Simulation summary

MnTiCl6 (R-3)
functional: DD-RSH-CAM
magnetization M: 0.62 Bohr magnetons per atom

Mn2Pt3 (I4/mmm)
functional: revTPSS
remark: not the ground state
magnetization M: 1.78 Bohr magnetons per atom

MnCu2Zn (P4/mmm), -1% biaxial strain in the (001) plane
functional: PBEsol
magnetization M: 0.00 Bohr magnetons per atom

Ti2TaV3C4 (P-3m1), pressurized to 16 GPa
functional: HISS
remark: doubtful: the cell isn't fully relaxed
magnetization M: 0.29 Bohr magnetons per atom

NbV2Se4Te2 (P3m1), spins ferromagnetic
functional: LDA
magnetization M: 0.16 Bohr magnetons per atom

Rh21NiPt2 (Immm)
functional: PBEsol
magnetization M: 0.04 Bohr magnetons per atom

CoNiZnO4 (Imma), constrained to the CoPdZnO4 lattice
functional: PBEsol
magnetization M: 0.14 Bohr magnetons per atom

Mn2Ga5 (P4/mbm), pressurized to 12 GPa
functional: LDA
magnetization M: 0.47 Bohr magnetons per atom
experimental value: Mn2Ga5 (P4/mbm) at ambient pressure: saturation moment per atom 0.3871 μB (magnetisation measurement)

Co2PtFe4 (I4mm)
functional: HSE06
magnetization M: 2.31 Bohr magnetons per atom

NiCo4Ge2 (R-3m), +1.5% equibiaxial strain in (0001), other strain components zero
functional: r2SCAN
remark: doubtful
magnetization M: 0.28 Bohr magnetons per atom

Co2AlCu (P4mm)
functional: HISS
magnetization M: 0.92 Bohr magnetons per atom

MnP2Se2 (P-3m1)
functional: rev-vdW-DF2+SOC
magnetization M: 0.41 Bohr magnetons per atom

alpha-MnMoO4-type CrVO4 (C2/m), at 3 GPa
functional: EV93
magnetization M: 0.50 Bohr magnetons per atom

Sr2Ni3O5 (Immm)
functional: BEEF-vdW
magnetization M: 0.32 Bohr magnetons per atom

Pd5Ni7 (Cmmm)
functional: HSE06
remark: doubtful: the cell isn't fully relaxed
magnetization M: 0.71 Bohr magnetons per atom

Rh5Fe (P4/mmm)
functional: HSE06
magnetization M: 0.00 Bohr magnetons per atom